DFT results

We ran r2SCAN meta-GGA on CaZrGeO5 (space group P-1) and found that its average volume per atom is 13.3 Å³ per atom. We ran GGA-PBEsol on LaRu₂SiAs (space group I4mm) ((001) biaxial strain, ε = -0.5%) and found that its average volume per atom is 17.6 Å³ per atom. When TiNbZn₄ (space group F4̄3m) is calculated with HSE06 hybrid DFT, the average volume per atom is 15.0 Å³ per atom. We ran PET-OMat-S (machine-learned potential) on InAl2N3 (space group Cc) and found that its average volume per atom is 12.2 Å³ per atom. We ran GGA-PBEsol on ScInW₂N₆ (space group Pm) ((100) biaxial strain, ε = -1%) and found that its average volume per atom is 13.9 Å³ per atom. We ran SevenNet-l3i5 (machine-learned potential) on Nb₆Cr (space group C2/m) (uniaxial strain ε = -1% along [100]) and found that its average volume per atom is 17.5 Å³ per atom. When CdZn2SeTe2 (space group P2) (-1.2% uniaxial strain along [010]) is calculated with PET-OMAD-S (machine-learned potential), the average volume per atom is 25.0 Å³ per atom. When Al₂Ni₃As (space group R3̄m) is calculated with DFT-LDA, the average volume per atom is 12.1 Å³ per atom. When PbSc₂SnO₆ (space group R3) is calculated with r²SCAN+rVV10, the average volume per atom is 12.9 Å³ per atom. We ran GGA-PBEsol on Al5As2Sb3 (space group R-3m) (-1% biaxial strain in the (11-20) plane) and found that its average volume per atom is 20.8 Å³ per atom. When TiTa₂W (space group P4/mmm) is calculated with GGA-PBEsol, the average volume per atom is 16.8 Å³ per atom. We ran HSE06 hybrid DFT on HfPb₃O₈ (space group Immm) and found that its average volume per atom is 13.5 Å³ per atom. When ScInN₂ (space group P4̄m2) (uniaxial strain ε = +0.75% along [001]) is calculated with GGA-PBEsol, the average volume per atom is 14.8 Å³ per atom. When In₄BAs₃Sb₂ (space group Cm) is calculated with r²SCAN+rVV10, the average volume per atom is 27.0 Å³ per atom. In the lab, KNO2 (Cm) shows a volume of 18.41 Å³/atom (diffraction). We ran GGA-PBEsol on potassium nitrite (space group C2) and found that its average volume per atom is 18.2 Å³ per atom. When K2TiTeO6 (space group Fm-3m) is calculated with r²SCAN+D3(BJ), the average volume per atom is 11.8 Å³ per atom.